* Ga4TiO8 (C2/m, No. 12): r2SCAN+rVV10 cell volume per atom 11.1 Å^3/atom
* half-Heusler ZrIrSb: HSE03 calculated bandgap 1.93 eV [expt.: optical gap 1.9 eV (diffuse reflectance)]
* Mg4SSe2Te (P-4m2, No. 115): hybrid DFT (HSE06) calculated minimum direct band gap 3.010 eV
* Cs3Au3P2 (R-3m), +2.25% uniaxial strain along [11-20]: hybrid DFT (HSE06) calculated minimum direct band gap 1.788 eV, strain energy Es 0.609 meV/atom, uniaxial stress (tension positive) 0.255 GPa
* Ga3Al2N5 (I-4m2), at 2 GPa: hybrid DFT (HSE06) calculated bandgap 3.88 eV [expt.: Al0.4Ga0.6N (alloy, wurtzite, P63mc): band gap 4.22 eV (film, 295 K, optical transmission)]
* ScSbS2 (P1, No. 1): PET-MAD-S 1.6 (machine-learned potential) (remark: doubtful) B0 34 GPa
* Ge2Si5C (Pmm2): HISS (remark: doubtful) calculated bandgap 0.60 eV
* HgYOSe (C2): DFT (PBEsol) (remark: without LO-TO splitting) maximum zone-center phonon frequency (no LO-TO splitting) 536 cm^-1
* ZrPt2S2Te4 (P3m1, No. 156): DFT (LDA) D(E) averaged from about 0.2 eV below to about 0.2 eV above EF 0.390 states/eV per atom
* Hf2SnS4Se2 (P-3m1, No. 164), sheared by +1.8% between the [0001] and [1-100] axes: r2SCAN+D3(BJ) (remark: without LO-TO splitting) maximum zone-center phonon frequency (no LO-TO splitting) 325 cm^-1
* Ti2TaSi3 (Pmmm): DFT (PBEsol) ΔEf -0.47 eV/atom
* ordered Sc0.5In0.5N (R-3m, No. 166), at 5 GPa: DFT (PBEsol) calculated minimum direct band gap 2.718 eV
* BaSrLaTaO6 (R3, No. 146): DFT (PBEsol) ΔEf -3.16 eV/atom
* MgZnO2 (P-4m2), at 20 GPa: DFT (LDA) calculated bandgap 2.30 eV [expt.: Mg0.5Zn0.5O (alloy): band gap 4.5 eV (film, metastable solid solution)]
* In2AlGaSe4 (C2, No. 5): hybrid DFT (HSE06) (remark: doubtful: the cell and its end members may not have kept one structure) mixing enthalpy with respect to C2/c InGaSe2 and C2/c InAlSe2 1.205 meV/atom
* NOIF4 (I4cm, No. 108), at 3 GPa: rVV10 lowest Γ-point phonon frequency excluding acoustic modes (imaginary reported as negative) 70.90 cm^-1